Calculated properties

Formula & Space group & System & Functional & Remark & Result & expt. \\
\hline
CuInSe₂ & P4̄m2 & at 0.5 GPa & GGA-PBEsol & without LO-TO splitting & highest zone-center phonon frequency 212 cm-1 & CuInSe2 (I-42d) at ambient pressure: highest zone-centre phonon = 212 cm⁻¹ (unpolarised far-infrared reflectivity) \\
ScHfCu2 & P4/mmm & - & GGA-PBEsol & - & volume 16.5 Å³/atom & - \\
Ni₂In₃ & P3̄m1 & - & GGA-PBE & - & formation energy -0.17 eV/atom & formation enthalpy = -103.6 kJ/mol (298.15 K, experimental value quoted from Schmid) \\
2H-WSe2 & P63/mmc & -1% uniaxial strain along [1-100] & SevenNet-l3i5+D3(BJ) (machine-learned potential) & - & volume 19.9 Å³/atom & unstrained WSe2 (P63/mmc): volume = 20.15 Å³/atom (diffraction) \\
In₃Al₂BN₆ & P31m & uniaxial strain ∥ [0001]: +1%, transverse dimensions constant & GGA-PBE & - & lowest optical phonon at the zone centre (negative if imaginary) 134.7 cm⁻¹ & - \\
ZnCl2 & Pna21 & - & HSE06@PBE & - & calculated smallest direct gap 5.433 eV & - \\
Ge₂CO₆ & C222 & at 2.5 GPa & r²SCAN & - & volume 12.7 Å³/atom & - \\
6H-ZnS & - & -1.5% uniaxial deformation along [0001] & LDA & - & energy relative to the unstrained cell 1.814 meV/atom; uniaxial stress, positive in tension -2.016 GPa & - \\
SnSi3O8 & C2/m & - & HSE06@PBE & - & calculated smallest direct gap 5.365 eV & - \\
GaAlS₃ & C2/m & - & PBE+D3 & - & calculated band gap 1.41 eV & - \\
Ga₂Al₃BN₆ & P3m1 & - & MACE-MPA-0 (machine-learned potential) & - & lowest optical phonon at the zone centre (negative if imaginary) 78.83 cm⁻¹ & - \\
rock-salt ZrC & - & - & GGA-PBEsol & without LO-TO splitting & highest zone-center phonon frequency 442 cm-1 & zone-centre TO phonon = 13 THz (zone-centre optical mode, TO and LO not distinguished) \\
ordered W₀.₇₅Mo₀.₂₅S₃ & P4 & - & GGA-PBEsol & - & volume 24.0 Å³/atom & - \\
Al₃P₂As & Imm2 & - & GGA-PBE & doubtful & mean electron effective mass 0.33 m_e & - \\
VReS₂Te₂ & P6̄m2 & lattice parameters set to MoReS₂Te₂ values & r²SCAN & - & density of states within about 0.2 eV of the Fermi level 0.686 states/eV per atom & - \\
InF3 & Pm-3m & -3% biaxial strain in the (110) plane, other dimensions held & LDA & doubtful & hole mass (harmonic mean over directions) 0.855 m_e & - \\
body-centered cubic Li & - & initial structure: BCC & PBE+D3(BJ) & - & calculated band gap 0.00 eV & band gap = 0 eV (bcc, a metal, no gap) \\
ordered Cd₀.₅Hg₀.₅Se & P3m1 & uniaxial strain ∥ [11̄00]: +2.4%, transverse dimensions constant & Stillinger-Weber (force field) & - & lowest optical phonon at the zone centre (negative if imaginary) 58.02 cm⁻¹ & - \\
ordered Zn₀.₅Hg₀.₅S & P3m1 & - & Stillinger-Weber (force field) & without LO-TO splitting & highest zone-center phonon frequency 449 cm-1 & - \\
Ni₃GeSi₂ & Pm & - & SevenNet-0 (machine-learned potential) & - & lowest optical phonon at the zone centre (negative if imaginary) 91.50 cm⁻¹ & - \\
Al₅BP₆ & Cm & - & LDA & doubtful: it includes the strain energy of another functional's geometry & formation energy -0.49 eV/atom & - \\
CsCl-type CsI & Pm-3m & -3.6% biaxial strain in the (110) plane & PET-OMAD-S (machine-learned potential) & - & energy relative to the unstrained cell 10.65 meV/atom; mean in-plane stress, positive in tension -1.141 GPa & - \\
NbPI & P6̄m2 & under biaxial strain of +1% in the (0001) plane & PBE+D3(BJ) & - & strain normal to the (0001) plane -0.715 % & - \\
NaCrSe₂ & R3̄m & lattice parameters set to NaCrS₂ values & GGA-PBEsol & - & net magnetic moment 0.75 μB/atom & - \\
LuNbP₂I₂ & Pm & (100) biaxial strain, ε∥ = +4.5%, ε⊥ = 0 & HSE06@PBE & - & calculated band gap 1.78 eV & - \\
Li₂MgPbGe₂ & R3m & - & PET-OMat-S (machine-learned potential) & - & bulk modulus 37 GPa & - \\
ordered Si₂.₅Sn₀.₅C₂ & R3m & - & GFN1-xTB (tight binding) & - & volume 13.1 Å³/atom & - \\
TaO₂Br & P4/mmm & - & SevenNet-0 (machine-learned potential) & - & formation energy -2.23 eV/atom & - \\
BeTiN₂ & P6̄m2 & - & LDA & doubtful; without LO-TO splitting & highest zone-center phonon frequency 881 cm-1 & - \\
cubic LaAlO3 & Pm-3m & -0.5% biaxial strain in the (001) plane & LAK & doubtful & hole mass (harmonic mean over directions) 0.937 m_e & - \\
TaGe & F4̄3m & - & GGA-PBE & without LO-TO splitting & highest zone-center phonon frequency 233 cm-1 & - \\
LiGa₂ & P6/mmm & - & GGA-PBEsol & - & formation energy -0.23 eV/atom & - \\